We ran PBEsol on CaMgFeH6 in F-43m (+1.5% biaxial strain in the (110) plane) and found that its volume per atom is 8.3 A^3/atom. Experimentally, MnPdSb (F-43m) has a volume of 20.16 Å³/atom (diffraction). We ran LDA on half-Heusler MnPdSb in F-43m (no spin) and found that its volume per atom is 17.3 A^3/atom. We ran PBE+U on NaTlNi2O3 in P212121 and found that its volume per atom is 13.6 A^3/atom. Experiment gives unstrained SiC (F-43m) a volume of 10.35 Å³/atom (diffraction). When 3C-SiC in F-43m (-1% uniaxial strain along [001]) is calculated with PBE+D3(BJ), the volume per atom is 10.3 A^3/atom. Measurements on YF3 (Pnma) find a volume of 11.95 Å³/atom (diffraction). When YF3 in Pnma is calculated with PET-OMAD-S (machine-learned potential) (remark: doubtful: it relaxed to a cell whose proportions differ from the given one's by over 8%), the volume per atom is 11.8 A^3/atom. We ran PBE on MnFe2Ni9 in P-3m1 (+4.5% biaxial strain in the (0001) plane) and found that its volume per atom is 11.9 A^3/atom. When ordered In0.5Al0.5P in P-4m2 is calculated with GFN1-xTB (tight binding), the volume per atom is 23.8 A^3/atom. Experimentally, Cs2SnI6 (Fm-3m) has a volume of 43.67 Å³/atom (293 K, diffraction). We ran MACE-MPA-0 (machine-learned potential) on vacancy-ordered double perovskite Cs2SnI6 and found that its volume per atom is 48.2 A^3/atom. We ran SevenNet-l3i5 (machine-learned potential) on Eu2PtAu in Fm-3m (-1.2% biaxial strain in the (001) plane) and found that its volume per atom is 24.9 A^3/atom. We ran PBE+D3(BJ) on SnSSe in P-3m1 (+1% biaxial strain in the (0001) plane) and found that its volume per atom is 24.3 A^3/atom. In experiments on Nb3Sn (Pm-3n), the volume is 18.42 Å³/atom (diffraction). We ran SevenNet-l3i5 (machine-learned potential) on Nb3Sn in Pm-3m and found that its volume per atom is 19.1 A^3/atom. As measured, unstrained ZnSiO3 (C2/c) has a volume of 11.05 Å³/atom (diffraction). When ZnSiO3 in Imm2 (-2% uniaxial strain along [010]) is calculated with PBE, the volume per atom is 8.9 A^3/atom. When Pt (Fm-3m) is measured, the volume is 15.09 Å³/atom (diffraction). When Pt is calculated with rSCAN, the volume per atom is 15.3 A^3/atom. When GeO2 (P42/mnm) is measured, the volume is 9.21 Å³/atom (diffraction). We ran PBE on rutile GeO2 in P42/mnm and found that its volume per atom is 9.9 A^3/atom. Experimentally, unstrained Ru2B3 (P63/mmc) has a volume of 9.36 Å³/atom (diffraction). We ran r²SCAN on Ru2B3 in P63/mmc (-1% biaxial strain in the (10-10) plane) and found that its volume per atom is 9.3 A^3/atom. When W2Pt in Fm-3m is calculated with SevenNet-l3i5 (machine-learned potential), the volume per atom is 18.7 A^3/atom.